- SrH4O2BrCl (Cm): r²SCAN (remark: without LO-TO splitting) highest phonon wavenumber at q = 0 (without LO–TO splitting) 3629 cm-1
- ordered V2CS0.5Se0.5 (P-6m2): MACE-MPA-0 (machine-learned potential) (remark: without LO-TO splitting) highest phonon wavenumber at q = 0 (without LO–TO splitting) 437 cm-1
- KGeSb (P63mc): r²SCAN (remark: without LO-TO splitting) highest phonon wavenumber at q = 0 (without LO–TO splitting) 222 cm-1
- mercury(II) cyanamide (P2_1/c), -3% biaxial strain in the (010) plane: rVV10 (remark: without LO-TO splitting) highest phonon wavenumber at q = 0 (without LO–TO splitting) 2015 cm-1
- ordered Mg0.2Hg0.6Zn0.2Te (R3m): r²SCAN (remark: without LO-TO splitting) highest phonon wavenumber at q = 0 (without LO–TO splitting) 265 cm-1
- AlPt6Zr (P4/mmm): EAM (force field) (remark: without LO-TO splitting) highest phonon wavenumber at q = 0 (without LO–TO splitting) 258 cm-1
- In2SeS (P3m1): rVV10 (remark: without LO-TO splitting) highest phonon wavenumber at q = 0 (without LO–TO splitting) 260 cm-1
- Pt2AgZn (P4/mmm), at 6 GPa: HSE (remark: without LO-TO splitting) highest phonon wavenumber at q = 0 (without LO–TO splitting) 228 cm-1
- AlVO4 (F-43m), -2% biaxial strain in the (001) plane: HSE (remark: without LO-TO splitting) highest phonon wavenumber at q = 0 (without LO–TO splitting) 1093 cm-1
- Ba2Pd2SiGe5 (Amm2), +2.4% shear strain between [010] and [100]: r²SCAN (remark: without LO-TO splitting) highest phonon wavenumber at q = 0 (without LO–TO splitting) 268 cm-1
- roquesite (copper indium sulfide), at 1.5 GPa: r²SCAN (remark: without LO-TO splitting) highest phonon wavenumber at q = 0 (without LO–TO splitting) 329 cm-1 [observed: CuInS2 (I-42d) at ambient pressure: highest zone-centre phonon 328 cm⁻¹ (infrared spectroscopy)]
- AuCsTe (Cmcm): GGA-PBEsol (remark: without LO-TO splitting) highest phonon wavenumber at q = 0 (without LO–TO splitting) 193 cm-1
- TiCa6S8 (Fm-3m): r²SCAN (remark: without LO-TO splitting) highest phonon wavenumber at q = 0 (without LO–TO splitting) 292 cm-1
- Na2SnTeO6 (R3), -1% uniaxial strain along [0001]: r²SCAN (remark: without LO-TO splitting) highest phonon wavenumber at q = 0 (without LO–TO splitting) 679 cm-1
- WTa4 (R-3m): HSE03 (remark: without LO-TO splitting) highest phonon wavenumber at q = 0 (without LO–TO splitting) 174 cm-1
- NbTaN (P-3m1): PET-MAD-S 1.6 (machine-learned potential) (remark: without LO-TO splitting) highest phonon wavenumber at q = 0 (without LO–TO splitting) 547 cm-1
- chalcopyrite zinc germanium arsenide: r²SCAN (remark: without LO-TO splitting) highest phonon wavenumber at q = 0 (without LO–TO splitting) 272 cm-1 [observed: highest zone-centre phonon 276 cm⁻¹ (room-temperature micro-Raman)]
- Al2BeSiP4 (I-42m): PET-OMat-S (machine-learned potential) (remark: without LO-TO splitting) highest phonon wavenumber at q = 0 (without LO–TO splitting) 549 cm-1
- Zn2AuCaSi (I4mm): r²SCAN (remark: without LO-TO splitting) highest phonon wavenumber at q = 0 (without LO–TO splitting) 336 cm-1
- MoW2Ta2 (I4mm), +3% uniaxial strain along [100]: SevenNet-l3i5 (machine-learned potential) (remark: without LO-TO splitting) highest phonon wavenumber at q = 0 (without LO–TO splitting) 200 cm-1
- ordered Mg0.2Hg0.8Se0.8Te0.2 (I-4m2), +2.4% biaxial strain in the (001) plane: r²SCAN (remark: without LO-TO splitting) highest phonon wavenumber at q = 0 (without LO–TO splitting) 269 cm-1
- 2H-NbSe2 (P63/mmc), +4.5% biaxial strain in the (0001) plane: r²SCAN+D3(BJ) (remark: without LO-TO splitting) highest phonon wavenumber at q = 0 (without LO–TO splitting) 262 cm-1
- Hf5Ta2 (I4/mmm): HSE (remark: without LO-TO splitting) highest phonon wavenumber at q = 0 (without LO–TO splitting) 170 cm-1
- Zr2HfS4Se2 (P-3m1): optB88-vdW (remark: without LO-TO splitting) highest phonon wavenumber at q = 0 (without LO–TO splitting) 329 cm-1